Computed values

- FeSi-type RhSi: LDA average volume per atom 12.6 Å³/atom; vs experimental value: RhSi (P21/c): volume 13.04 Å³/atom (diffraction)
- SnPbO2 in P4mm, uniaxially strained by +1% along [001]: PBE+D3(BJ) electron effective mass 0.27 mₑ
- Mg4Ag3Au in Im-3m, -2.25% biaxial strain in the (001) plane, other dimensions held: GGA-PBEsol (remark: doubtful: the k-mesh, or the interpolation on it, may be too coarse) energy relative to the unstrained structure 10.47 meV per atom
- HgMnO2 in P63/mmc: PBE+U magnetization M 0.86 μB per atom
- WTi3O8 in C2/m: HSE largest single-site spin moment (m_max) 1.038 μ_B
- Mo3CrN4 in C2/m, at 10 GPa: GGA-PBEsol (remark: doubtful) largest single-site spin moment (m_max) 0.703 μ_B
- Ti2SiPb in P-6m2: LDA E_f -0.22 eV per atom
- SnSi3Ge4 in Cm, +0.8% isotropic strain within the (001) plane: GGA-PBE lattice parameter along the a axis 13.46 Å, unit-cell edge length b 8.155 Å, lattice constant c 9.691 Å, ρ 4.274 g/cc, average nearest-neighbor distance ⟨d_NN⟩ 2.458 Å, minimum first-shell distance around Si 2.412 Å
- CrKAs2S7 in C2: GGA-PBEsol (remark: doubtful) direction-averaged hole mass m_h (harmonic mean) 3.415 mₑ
- Sn3GeO8 in I-42m, +1.2% biaxial strain in the (001) plane: rigid-ion Morse (force field) average volume per atom 11.4 Å³/atom
- CoNiC2 in P4/mmm, on the lattice of CoNiB2: GGA-PBEsol average DOS within approximately ±0.2 eV of the Fermi level 0.621 states/eV per atom, average v_F 4.483 10⁵ m/s, spin polarization near E_F -11.89 %, largest single-site spin moment (m_max) 0.704 μ_B
- B20 CoSi in P213, +3% shear strain between [001] and [110]: GFN1-xTB (tight binding) (remark: without LO-TO splitting) top zone-centre optical mode 419 1/cm; vs experimental value: unstrained CoSi (B20 cubic, P213): highest zone-centre phonon 423.4 cm⁻¹ (single crystal, 40 K, inelastic neutron scattering)
- Ti3HfO8 in P2: MACE-MPA-0 (machine-learned potential) E_f -3.30 eV per atom
- Al3GaIn2N6 in Cm, uniaxially strained by -1.2% along [100]: GGA-PBEsol longest N–neighbour distance in the first coordination sphere 2.164 Å, average strain perpendicular to the loading direction 0.332 %
- 15R-SiC in R3m, +1.2% biaxial strain in the (0001) plane: GFN1-xTB (tight binding) calculated lowest direct band-gap energy E_dir 3.120 eV; vs experimental value: unstrained SiC (cubic, F-43m): smallest direct gap 6.0 eV (300 K)
- Hg2NF in R3m: PBE+D3(BJ) average DOS within approximately ±0.2 eV of the Fermi level 0.295 states/eV per atom, average v_F 2.796 10⁵ m/s
- SnSi2Ge3 in I-4m2, (001) biaxial strain, ε_∥ = +1.5%, ε_⊥ = 0: GGA-PBE energy relative to the unstrained structure 4.870 meV per atom, average in-plane stress (tensile positive) 2.045 GPa
- Mg2SiO4 in I4/mmm: GW (G0W0@PBE) calculated electronic band gap 5.80 eV; vs experimental value: Mg2SiO4 (forsterite, Pnma): band gap 8.7 eV (300 K, normal-incidence specular reflectance)
- orthorhombic-I ZrO2: GGA-PBEsol E_f -3.56 eV per atom; vs experimental value: ZrO2 (monoclinic, P21/c): formation enthalpy -258.5 kcal/mol, or -3.737 eV/atom (298 K)
- VMoS4 in P-6m2: rev-vdW-DF2 magnetization M 0.12 μB per atom
- Sn6SSe5 in P2/m: GGA-PBE calculated electronic band gap 0.00 eV
- Zr2TiSiO8 in Cmm2: rigid-ion Morse (force field) lowest q = 0 optical phonon frequency ν_opt (minus sign if imaginary) 179.9 1/cm
- Tl6SiGeF14 in Cmmm, +2.4% isotropic strain within the (100) plane: PET-OMat-S (machine-learned potential) energy relative to the unstrained structure 2.884 meV per atom, average in-plane stress (tensile positive) 1.016 GPa
- Al3GaAs4 in R3m: GGA-PBEsol E_f -0.42 eV per atom
- Ag5AuIn2 in C222, -1.6% uniaxial strain along [010]: GGA-PBEsol lattice parameter along the a axis 5.855 Å, unit-cell edge length b 8.240 Å, lattice constant c 5.867 Å, ρ 11.33 g/cc, average nearest-neighbor distance ⟨d_NN⟩ 2.911 Å, minimum first-shell distance around Ag 2.910 Å
- GeHfO3 in Amm2, keeping the GeTiO3 lattice: LDA calculated electronic band gap 2.38 eV
- GeSiO4 in Cmmm, uniaxially strained by +1.6% along [100]: rigid-ion Morse (force field) average volume per atom 8.9 Å³/atom
- rutile GeO2, uniaxially strained by -0.75% along [110]: PET-OMat-S (machine-learned potential) (remark: without LO-TO splitting) top zone-centre optical mode 788 1/cm; vs experimental value: unstrained GeO2 (rutile, P42/mnm): highest zone-centre phonon 870 cm⁻¹ (B2g Raman)
- NaCrSe2 in C2/m, at 1 GPa: GGA-PBEsol (remark: not the ground state) largest single-site spin moment (m_max) 2.729 μ_B; vs experimental value: NaCrSe2 (R-3m) at ambient pressure: ordered moment 2.36 μB (for Cr, powder neutron diffraction)
- AlBNP in Pmm2: r2SCAN+rVV10 E_f 0.11 eV per atom
- Ga2CS in R3m, +2% strain along the [0001] axis, no transverse cell relaxation: GGA-PBEsol calculated lowest direct band-gap energy E_dir 1.051 eV
- SnTiBa2O6 in P4/mmm, +2.4% isotropic strain within the (001) plane: rigid-ion Morse (force field) energy relative to the unstrained structure 11.40 meV per atom, average in-plane stress (tensile positive) 5.441 GPa